Calculations on Ge2 Hg3 K2 S8 in C2, #5 (+1.5% [100] uniaxial strain) with PBE yield a theoretical minimum direct band gap of 2.112 eV.
With PBEsol, we obtain for Ag2 Ge1 Mn1 Te4 in I4̄2m, #121 (remark: not the ground state) a theoretical band-gap energy of 0.00 eV.
Calculations on Pu2C3-type lanthanum sesquicarbide with PBEsol yield a density of states N(E) averaged over approximately EF ± 0.4 eV of 0.645 states/eV per atom.
With LDA, we obtain for the yttrium nickel boride Y₃Ni₁₃B₂ in P6/mmm, #191 (at a pressure of 1.5 GPa) a density of states N(E) averaged over approximately EF ± 0.4 eV of 0.772 states/eV per atom and a largest atomic spin magnetic moment of 0.001 Bohr magnetons.
With PBE, we obtain for VSiC2 in Pm a formation energy from the elements of 0.06 eV atom⁻¹.
Calculations on Al1 B5 N6 in R3, #146 with TPSS yield a cell volume per atom of 6.7 Å^3/atom.
With RPBE, we obtain for ordered GeS₁.₇₅Se₀.₂₅ in R3m, #160 (remark: doubtful: the gap is so narrow that the bands may be crossed or inverted) a theoretical band-gap energy of 0.10 eV.
With PET-OMat-S+D3(BJ) (machine-learned potential), we obtain for ordered SnS₁.₂₅Se₀.₇₅ in P3m1, #156 (remark: without LO-TO splitting) a highest-frequency Γ mode without LO–TO splitting of 337 1/cm.
Calculations on NiAl in C2/m (-1% biaxial strain in the (010) plane) with LDA (VWN) yield a density of states N(E) averaged over approximately EF ± 0.2 eV of 0.506 states/eV per atom.
Calculations on SnSi3C2Ge2 in Cm with PBE yield a density of states N(E) averaged over approximately EF ± 0.2 eV of 0.244 states/eV per atom.
Calculations on ferric oxide in R3̄c, #167 (+0.5% equibiaxial strain in (101̄0)) with PBEsol yield a cell volume per atom of 8.5 Å^3/atom. When unstrained Fe2O3 (C2/c) is measured, the volume is 10.07 Å³/atom (293 K, diffraction).
Calculations on C1 Hf1 Si1 Sn1 in P3m1, #156 with PBEsol (remark: doubtful: it includes the strain energy of another functional's geometry) yield a formation energy from the elements of 0.50 eV atom⁻¹.